DFT results

Crystal  Symmetry  Case  Theory  Remark  Result  experiment
MgGe(BO3)2  R-3  at 300 K  r²SCAN  -  cubic forces at classical thermal displacements percent of harmonic 12; four phonon percent of heat carrying phonons scattering 3; tunnelling percent of conductivity 2  -
Cr1 Mg1 Mn3 O8  Cm  -  r2SCAN+U and HSE06  signs depend on the cell's orientation  piezoelectric strain coefficient (d31) -1.2 pC/N; piezoelectric strain coefficient (d32) -0.8 pC/N; piezoelectric strain coefficient (d33) 0.7 pC/N; piezoelectric strain coefficient (d35) -0.2 pC/N  -
F6 Mo1 Zn1  C2/m  -  r2SCAN+U and HSE06  has imaginary modes  electronic permittivity 2.32; refractive index 1.52; birefringence 0.022; reflectance below the gap 0.043; electronic polarisability 8.29 Å³ per formula unit; highest polar longitudinal frequency 679 cm-1  -
S8 V9  P1  temp. 300 K  r²SCAN  -  lattice thermal conductivity within one 100 nm grain (a) 5.8 W/(m K); lattice thermal conductivity within one 100 nm grain (b) 3.5 W/(m K); lattice thermal conductivity within one 100 nm grain (c) 5.1 W/(m K)  -
Ga1 Lu1 O3  P6₃cm  CB electrons  HSE06+SOC  -  highest power factor over relaxation time (300 K) 2.5 ×10¹⁰ W/(m K² s); highest power factor over relaxation time (600 K) 6.7 ×10¹⁰ W/(m K² s); highest power factor over relaxation time (900 K) 13 ×10¹⁰ W/(m K² s)  -
Co2 Mg1 O8 P2  P2₁/c  -  r2SCAN+U  -  mean on site force constant (Mg) 144 N/m; mean on site force constant (Co) 209 N/m; mean on site force constant (P) 1016 N/m; mean on site force constant (O) 350 N/m  -
O6 Sn1 Ta2  C2/m  CB electrons  r2SCAN+SOC  -  Seebeck coefficient at 600 K (doping 1e+18 per cm³) -691 μV/K; Seebeck coefficient at 600 K (doping 1e+19 per cm³) -493 μV/K; Seebeck coefficient at 600 K (doping 1e+20 per cm³) -299 μV/K; Seebeck coefficient at 600 K (doping 1e+21 per cm³) -130 μV/K  -
D0a NbNi₃  -  temp. 600 K  r²SCAN  -  cubic forces at classical thermal displacements percent of harmonic 20; four phonon percent of heat carrying phonons scattering 18; tunnelling percent of conductivity 5  -
Ba(OH)₂·H₂O  Pmc2₁  -  r2SCAN+rVV10 and r2SCAN  -  electron Frohlich coupling 2.96; electron polaron binding 158 meV; electron polaron mass 0.94 m_e; mean longitudinal polar phonon 51 meV  -
H3 N1 Na1 O3 P1  P6₃  CB electrons  HSE06+SOC  -  Seebeck coefficient at 600 K (doping 1e+18 per cm³) -495 μV/K; Seebeck coefficient at 600 K (doping 1e+19 per cm³) -300 μV/K; Seebeck coefficient at 600 K (doping 1e+20 per cm³) -125 μV/K  -
HgP2  R3m  electrons  r2SCAN+SOC  The undoped crystal's own electrons and holes change the coefficient by 10 μV/K or more up to 10¹⁸ per cm³ at 600 K and up to 10¹⁹ at 900 K, and the second set's often at heavier doping and lower temperature too. Those values hang on the gap, and on giving electrons and holes the same relaxation time. r2SCAN usually makes a gap too narrow. HSE06 gives these bands a gap of 0.66 eV  Seebeck coefficient at 300 K (doping 1e+18 per cm³) -474 μV/K; Seebeck coefficient at 300 K (doping 1e+19 per cm³) -286 μV/K; Seebeck coefficient at 300 K (doping 1e+20 per cm³) -133 μV/K; Seebeck coefficient at 300 K (doping 1e+21 per cm³) -40 μV/K  -
Sr2NiN2  I4/mmm  -  r²SCAN  -  mean on site force constant (Sr) 100 N/m; mean on site force constant (Ni) 273 N/m; mean on site force constant (N) 177 N/m  -
Sr7Bi3O2  I4/mmm  -  PBEsol+SOC  -  plasma energy 1.9 eV; root mean square Fermi speed 0.34 ×10⁶ m/s; coupling weighted logarithmic mean phonon energy 9.5 meV; coupling weighted root mean square phonon energy 15 meV; lambda times mean square phonon energy 63 meV²; phonon energy below which half of lambda lies 9.0 meV  -
melilite-type Y₂Be₂GeO₇  -  -  r²SCAN  -  computed least direct gap 5.39 eV  -
F4 Li1 O2 Re1  P-42₁m  -  r2SCAN+rVV10  -  energy above hull 0.0 meV/atom; cohesive energy 4.81 eV/atom; density 5.29 g/cm³; formation energy with spin-orbit coupling -2.443 eV/atom  -
Cs1 Se3 Sn1  P-1  -  r2SCAN+SOC  The undoped crystal's own electrons and holes change the coefficient by 10 μV/K or more up to 10¹⁸ per cm³ at 900 K, and the second set's often at heavier doping and lower temperature too. Those values hang on the gap, and on giving electrons and holes the same relaxation time. r2SCAN usually makes a gap too narrow. HSE06 gives these bands a gap of 1.89 eV  undoped conductivity over relaxation time (best conducting, 900 K) 0.0043 ×10¹⁸ per Ω m s; undoped conductivity over relaxation time (second, 900 K) 0.0014 ×10¹⁸ per Ω m s; undoped conductivity over relaxation time (third, 900 K) 0.00085 ×10¹⁸ per Ω m s  -
33R-SiC  -  -  r²SCAN  -  highest phonon frequency 978 cm-1; highest longitudinal phonon frequency at gamma 978 cm-1; mean phonon frequency 602 cm-1; Debye temperature of the mean phonon frequency 1156 K; widest phonon gap 110 cm-1; zero point energy 112.0 meV/atom  SiC (3C, F-43m): Debye temperature 1200 K (300 K); SiC (zincblende, F-43m): zone-centre LO phonon 962 cm⁻¹ (298 K)
KLiThSe3  Cmcm  -  r2SCAN+rVV10  -  vibrational free energy (50 K) 28 meV/atom; vibrational free energy (100 K) 23 meV/atom; vibrational free energy (200 K) -1 meV/atom; vibrational free energy (298 K) -35 meV/atom; vibrational free energy (600 K) -183 meV/atom; vibrational free energy (1000 K) -438 meV/atom  -
Nb1 Pd4  I4/m  -  r²SCAN  -  resistivity rise at 300 K 0.36 % per K; resistivity at 77 K 4.0 μΩ cm; resistivity of 8nm wire along best of three axes at 300 K 39 μΩ cm; current weighted mean free path at 300 K 6.1 nm; Drude lifetime at 300 K 14 fs; electronic thermal conductivity by Wiedemann Franz at 300 K 30 W/(m K)  -
HgFe(SCN)4  I-4  -  r²SCAN  -  vibrational free energy (50 K) 84 meV/atom; vibrational free energy (100 K) 80 meV/atom; vibrational free energy (200 K) 63 meV/atom; vibrational free energy (298 K) 38 meV/atom; vibrational free energy (600 K) -73 meV/atom; vibrational free energy (1000 K) -272 meV/atom  -
A-site-ordered perovskite BaLaCo₂O₆  -  -  r2SCAN+U  -  net moment 0.00 μB per atom  saturation moment per atom 0.4 μB (5 K, SQUID magnetometry)
Ag1 Al1 Cd2 O4  I-42m  -  r²SCAN  -  mean phonon frequency (Ag) 66 cm-1; mean phonon frequency (Cd) 119 cm-1; mean phonon frequency (Al) 462 cm-1; mean phonon frequency (O) 429 cm-1  -
ordered Mg₀.₅Cd₀.₅Te₀.₅Se₀.₅  Cc  -  r²SCAN  -  powder d 16.7 pm/V; largest d with pump and harmonic polarised alike 23.2 pm/V; Miller ratio 0.166 pm/V  -
PdP2O6  Pmna  -  r²SCAN  -  strongest Raman line 407 cm-1; strongest Raman line percent of area 28; strongest Raman line efficiency 150 ×10⁻⁹ per cm per sr; total Raman efficiency 550 ×10⁻⁹ per cm per sr; mean electronic permittivity 3.03  -